Calculated properties

V4AuSiC2 [P-6m2] by r²SCAN → ρ_ph(300 K) in the ab plane 36.00 uOhm cm, phonon contribution to the c-axis resistivity at 300 K 52.67 uOhm cm, total EPC strength λ 0.446, electronic MFP λ_e (T = 300 K) 3.712 nm
KNS3 [R3m] by HSE → calculated minimum direct band gap 0.373 eV, hole effective mass (harmonic mean over directions) 0.997 m0, elastic stiffness coefficient c11 25.02 GPa, elastic stiffness coefficient c12 11.37 GPa, elastic stiffness coefficient c13 1.05 GPa, elastic stiffness coefficient c33 5.91 GPa
vanadium aluminum carbide MAX phase [P6_3/mmc], biaxially strained by -0.5% in the (11-20) plane by DFT-LDA → V/N 11.4 Å3/atom
CdBiO2I [I4mm] by DD-r²SCANH → calculated electronic band gap 2.92 eV; vs expt.: CdBiO2I (alloy, I4/mmm): band gap 2.52 eV (nanostructure, optical absorption edge)
HfZr3C [Pm-3m] by r²SCAN → isotropic Poisson ratio (VRH) 0.301, polycrystalline longitudinal sound velocity 5.243 km/s, S-wave velocity of the polycrystalline material 2.800 km/s, Debye temperature from elastic constants 345.0 K
HfZrSnSe6 [R3] by rVV10 → wavenumber of the lowest-lying optical phonon at the Brillouin zone centre (negative if imaginary) 37.45 1/cm
W3Te4S2 [P1] by rVV10 → hole effective mass (harmonic mean over directions) 1.141 m0, Voigt–Reuss–Hill shear modulus 24.21 GPa, Hill-averaged Young's modulus 60.95 GPa, largest normal-mode wavenumber at the simulation cell's Brillouin-zone center 357.3 1/cm, ΔH_mix relative to WS2 (R3m) and WTe2 (R3m) 16.84 meV/atom, isotropic Poisson ratio (VRH) 0.259
Ga4PAsSb2 [Amm2] by GGA-PBEsol → Voigt–Reuss–Hill shear modulus 35.52 GPa, Hill-averaged Young's modulus 89.23 GPa, isotropic Poisson ratio (VRH) 0.256, empirical-model Hv 5.364 GPa, polycrystalline longitudinal sound velocity 4.538 km/s, S-wave velocity of the polycrystalline material 2.599 km/s
RbTlSe [R3m] by HSE12s+SOC → Debye temperature from elastic constants 112.0 K
Zn4SnGeO8 [F-43m] by r²SCAN (remark: doubtful) → hole effective mass (harmonic mean over directions) 2.356 m0
Ga7P4N3 [R3m] by r²SCAN → V/N 16.3 Å3/atom
CdIn2SiO6 [R3] by MACE-MPA-0 (machine-learned potential) → Voigt–Reuss–Hill shear modulus 60.92 GPa, Hill-averaged Young's modulus 161.1 GPa, elastic stiffness coefficient c11 279.3 GPa, elastic stiffness coefficient c12 142.6 GPa, elastic stiffness coefficient c13 83.24 GPa, elastic stiffness coefficient c33 214.3 GPa